Calculated properties

- Y5Ir4Ni (space group P4/mmm): r2SCAN+rVV10 formation energy per atom -0.75 eV atom⁻¹
- Sr$_{2}$CaAg$_{2}$Al$_{7}$ (space group C2/m), Cd-for-Al substitution (6-fold site), 1 of 21 replaced: HSE06 DOS near E$_{F}$ (about ±0.4 eV) 0.348 states/eV per atom
- CaLa$_{2}$Ir, film, in (11$\bar{2}$0) orientation,, thickness: approx. 8 Å, indexing: ordered cell: PBEsol workfunction 2.91 eV
- TaTe4 (space group P4/mcc): PET-OMAD-S (machine-learned potential) cell volume per atom 28.8 Å^3/atom; vs measured: TaTe4 (P4cc): volume = 28.89 Å³/atom (diffraction)
- ScNiC$_{2}$ (space group P4/nmm), (100)-oriented surface, film thickness 6.7 Å: r2SCAN average nearest-neighbour interatomic distance 1.732 Å, separation of the film's two opposite outermost atomic planes 5.017 Å, separation of the closest pair of atoms 1.316 Å
- ordered Mo$_{0.75}$W$_{0.25}$O$_{3}$ (space group Cm): r2SCAN+rVV10 (remark: doubtful) average electron effective mass 0.92 m_e
- SrTl$_{3}$ (space group Pm$\bar{3}$m), (111)-oriented surface, film thickness 8.4 Å: PBEsol DOS near E$_{F}$ (about ±0.2 eV) 0.757 states/eV per atom
- Fe$_{5}$Rh, film, in (100) orientation,, ≈13-Å-thick layer: HSE06 DOS near E$_{F}$ (about ±0.2 eV) 0.314 states/eV per atom, spin polarization P close to the Fermi level -31.44 %, maximum site-projected spin moment 3.361 μ_B